DFT results

ZrTi2S2Se4 (P3m1), at the lattice parameters of ZrSn2S2Se4; HSE12s; theoretical smallest direct gap: 0.968 eV
SiGeO4 (P1), under 2 GPa pressure; MGGAC; theoretical smallest direct gap: 5.801 eV
LuSeF (P4/nmm); mBEEF; theoretical smallest direct gap: 1.627 eV
8H-ZnS, -0.8% (11-20) biaxial strain; r²SCAN+D4; theoretical smallest direct gap: 2.745 eV; vs experimental value: unstrained ZnS (8H, P63mc): band gap 3.83 eV
Ba2Zn2Sb2O (P63/mmc); HSE12s; theoretical smallest direct gap: 1.392 eV
Fr2AgYBr2Cl4 (I4/mmm); HISS; theoretical smallest direct gap: 6.125 eV
SiSe2 (Ibam), at 2 GPa; GW (G0W0 from HSE06); theoretical smallest direct gap: 3.578 eV
double perovskite Sr2AlTaO6, [001] axis strained uniaxially by +1.2%; DFT-LDA; theoretical smallest direct gap: 3.584 eV
GaAl3N4 (P3m1); r²SCAN; theoretical smallest direct gap: 3.907 eV; vs experimental value: Al0.75Ga0.25N (alloy, wurtzite, P63mc): band gap 5.25 eV (film, 300 K, deep-UV photoluminescence)
NaSnGaF6 (P3); ωB97X; theoretical smallest direct gap: 10.43 eV
InGa5As6 (P31m), [11-20] axis strained uniaxially by +3%; HSE; theoretical smallest direct gap: 0.760 eV; energy relative to the unstrained cell: 7.406 meV/atom; uniaxial stress, positive in tension: 3.314 GPa
Na2CdZn3AlGaS8 (P1); GGA-PBEsol; theoretical smallest direct gap: 2.227 eV